Sn3ZnO4 in Pmm2, -1.5% biaxial strain in the (001) plane by PBE+D3(BJ) -> maximum distance from O to its first-shell neighbors 2.233 angstrom, strain perpendicular to the (001) plane 0.534 %
NbTaCN in P3m1 by PET-OMat-S (machine-learned potential) -> C44 152.7 GPa
AlCu2Co in R3m by MACE-MPA-0 (machine-learned potential) -> bulk elastic modulus 132 GPa
Cd4TeO7 in F-43m by DFT (LDA) (remark: doubtful) -> mean nearest-neighbor separation 1.982 angstrom, unit-cell edge length a 9.066 angstrom
fcc platinum by DFT-r2SCAN -> electronic DOS in a window of about ±0.2 eV centered on the Fermi energy 1.738 states/eV per atom, ⟨vF⟩ 4.386 10⁵ m/s, Hill shear modulus 51.74 GPa, Young's modulus (Voigt–Reuss–Hill average) 146.0 GPa, C11 331.0 GPa, C12 243.2 GPa [experiment: shear modulus = 61 GPa (polycrystal, 291 K, pure, cast), Young's modulus = 165 GPa (fcc, 298 K, annealed), C11 = 346.7 GPa (fcc, 298 K), C12 = 245.8 GPa (single crystal, 300 K, inelastic X-ray scattering)]
TiSn3S3Se5 in P3m1, +1% biaxial strain in the (0001) plane by PBE+D3(BJ) (remark: doubtful: the gap is so narrow that the bands may be inverted) -> harmonic average of the effective mass of holes over crystal directions 0.743 m0
FeCu6GeS8 in F-43m by DFT (LDA) -> net spin moment 0.14 μB per atom
Ga2PAs in P-4m2, on the lattice of In2PAs by PET-OMAD-S (machine-learned potential) -> lowest zone-center optical phonon frequency (negative if imaginary) 92.32 cm⁻¹
beta-sodium disulfide by GW (G0W0@PBE) -> computed Eg 2.96 eV
W3ZrS4Se4 in P-6m2, +1.2% biaxial strain in the (0001) plane by optB88-vdW -> atomic volume 21.2 Å^3/atom
L12 Rh3Nb by DFT-PBE -> electronic DOS in a window of about ±0.2 eV centered on the Fermi energy 0.591 states/eV per atom, ⟨vF⟩ 5.092 10⁵ m/s
GaInSe2 in P-6m2 by PBE+D3(BJ) (remark: without LO-TO splitting) -> highest optical phonon frequency at Γ 288 cm⁻¹